cubic NbC, at 2.5 GPa by MACE-MPA-0 (machine-learned potential) → V/N 11 A^3/atom; vs experiment: NbC (Fm-3m) at ambient pressure: volume = 11.16 Å³/atom (diffraction)
C54-TiSi₂, -0.75% [010] uniaxial strain by LDA → V/N 13 A^3/atom; vs experiment: unstrained TiSi2 (Fddd): volume = 14.14 Å³/atom (diffraction)
Pd-Cu-Sn compound PdCu₂Sn in P6̄m2, #187 by GGA-PBEsol → V/N 16 A^3/atom
W in Im3̄m, #229, +1% (111) biaxial strain by MACE-MPA-0 (machine-learned potential) → V/N 16 A^3/atom; vs experiment: unstrained W (Im-3m): volume = 15.85 Å³/atom (298 K, diffraction)
CdZn₃Se₄ (cadmium zinc selenide) in Cm, #8 by Stillinger-Weber (force field) → V/N 24 A^3/atom
cubic antiperovskite Ca₃NSb, +1.6% [001] uniaxial strain by LDA → V/N 22 A^3/atom; vs experiment: unstrained Ca3NSb (Pm-3m): volume = 22.87 Å³/atom (diffraction)
TiSiC₂ in P4̄m2, #115, -2% (110) biaxial strain by GGA-PBEsol → V/N 11 A^3/atom
ZrCd2Al in Fm-3m by SevenNet-l3i5 (machine-learned potential) → V/N 21 A^3/atom
Mo-W compound MoW₃ in Fm3̄m, #225 by PET-OMAD-S (machine-learned potential) → V/N 16 A^3/atom
tetragonal ZnF₂ by optB88-vdW → V/N 12 A^3/atom; vs experiment: volume = 11.55 Å³/atom (diffraction)
WNbC (tungsten niobium carbide) in R3m, #160 by GGA-PBEsol → V/N 13 A^3/atom
Cu3Au-type Ag₃Au by LDA → V/N 16 A^3/atom
GaAl₂P₃ (gallium aluminum phosphide) in I4̄m2, #119 by LDA → V/N 20 A^3/atom
Zr₃TiN₄ (zirconium titanium nitride) in Pm3̄m, #221 by GGA-PBE → V/N 12 A^3/atom
Be in P63/mmc, +1.5% biaxial strain in the (10-10) plane by GGA-PBE → V/N 8 A^3/atom; vs experiment: unstrained Be (P63/mmc): volume = 8.11 Å³/atom (diffraction)
L12 Ni₃Ge, +0.8% [111] uniaxial strain by MACE-MPA-0 (machine-learned potential) → V/N 11 A^3/atom